DFT results

At the SevenNet-0 (machine-learned potential) level, ordered BeZnS1.5Se0.5 (space group P3m1, No. 156) shows a bulk elastic modulus of 70 GPa. At the r2SCAN level, TaTiO4 (space group Cmmm, No. 65) shows an electronic DOS in a window of about ±0.2 eV centered on the Fermi energy of 0.472 states/eV per atom, a spin polarisation near the Fermi level of 75.88 % and a largest local spin magnetic moment μ_spin of 0.573 μB. At the PBE+D3(BJ) level, Al3B5Sb8 (space group P3m1) shows a ΔEf of 0.44 eV atom⁻¹. According to PBE, Co3Ti3GeSi2 (space group P-62m, No. 189) has a ΔEf of -0.71 eV atom⁻¹. According to PBEsol, Co7Hf4Ge6 (space group Im-3m, No. 229) ([110]–[001] shear strain: +3%) has an electronic DOS in a window of about ±0.4 eV centered on the Fermi energy of 0.446 states/eV per atom, a strain energy Es of 5.054 meV per atom and a τ of 3.949 GPa. When Mg0.5Zn0.5O (alloy, P63mc) is measured, the band gap is 4.5 eV (film). At the PBE0@PBE level, ordered Mg0.5Zn0.5O (space group Pmm2, No. 25) shows a calculated Eg^dir of 4.816 eV. At the RPBE level, Ta3VN4O4 (space group Cm) (+3% uniaxial strain along [010]) shows a strain energy Es of 9.400 meV per atom and a uniaxial stress (+ tensile, − compressive) of 7.535 GPa. At the EAM (force field) level, Cu2AgPt (space group Pmm2, No. 25) shows a V/N of 13.6 Å^3/atom. According to PBEsol, Al2B2N3P (space group Pmm2) has a conduction-band effective mass of 0.43 m_e. At the r2SCAN level, TaSrSbO6 (space group F-43m, No. 216) shows a calculated Eg^dir of 3.511 eV. Measurements on LaAlO3 (perovskite, R-3c) find a band gap of 5.6 eV. According to GW (G0W0 from PBE), cubic lanthanum aluminium oxide (space group Pm-3m, No. 221) has a calculated Eg^dir of 4.958 eV. According to PBE+D3(BJ), ordered GaTe0.25Se0.25S0.5 (space group P3m1, No. 156) (under biaxial strain of -3% in the (0001) plane) (remark: doubtful: the gap is so narrow that the bands may be crossed or inverted) has a calculated Eg^dir of 0.345 eV. At the r2SCAN level, PbSi9 (space group I-4, No. 82) ([110]–[001] shear strain: +5.4%) (remark: doubtful: the gap is so narrow that the bands may be inverted) shows a conduction-band effective mass of 0.31 m_e. According to SevenNet-l3i5+D3(BJ) (machine-learned potential), ordered W0.5Mo0.5S1.75Se0.25 (space group P3m1, No. 156) (under biaxial strain of +2% in the (0001) plane, other dimensions fixed) has a strain energy Es of 11.54 meV per atom and a mean in-plane stress (negative in compression) of 4.996 GPa. According to PBEsol, Li2NiCo3O8 (space group R3m) has an electronic DOS in a window of about ±0.4 eV centered on the Fermi energy of 0.631 states/eV per atom, a spin polarisation near the Fermi level of 16.20 % and a largest local spin magnetic moment μ_spin of 1.460 μB. In the lab, GeO2 (P42/mnm) shows a band gap of 4.68 eV (rutile, 10 K, optical absorption). According to GW (G0W0 from PBE), tetragonal germanium(IV) oxide has a calculated Eg^dir of 2.764 eV. At the r2SCAN level, Ge4Si3C (space group P3m1) shows an electronic DOS in a window of about ±0.2 eV centered on the Fermi energy of 0.056 states/eV per atom. At the PBEsol level, BiPb11 (space group Pmm2, No. 25) ([001] axis strained uniaxially by +0.8%) (remark: doubtful: the k-mesh, or the interpolation on it, may be too coarse) shows a strain energy Es of 0.399 meV per atom and a uniaxial stress (+ tensile, − compressive) of 0.495 GPa. According to PET-MAD-S 1.6 (machine-learned potential), Ge7C (space group P3m1, No. 156) (under biaxial strain of -1.6% in the (0001) plane) has a V/N of 19.6 Å^3/atom. According to PBE, a 2D sheet of LaTe3 (lanthanum tritelluride) has an electron work function of 5.09 eV. According to WC, a 2D sheet of Sn2CO2 (ε_biax = +6% in plane) has an E_vac − E_VBM of 6.89 eV. At the CHGNet 0.3.0 (machine-learned potential) level, ZrFe2BaO6 (space group R3, No. 146) (remark: without LO-TO splitting) shows a highest optical phonon frequency at Γ of 637 1/cm. According to PET-OMat-S (machine-learned potential), a 2D sheet of SnSe2 (stannic selenide) (uniaxial strain εyy = +1.2%, y in-plane and ⊥ shortest lattice vector) has a lowest Γ-point phonon frequency excluding acoustic modes (imaginary reported as negative) of 103.1 1/cm. At the HSE06@PBE level, a sheet of SnGeS4 shows an electron affinity χ of 5.29 eV.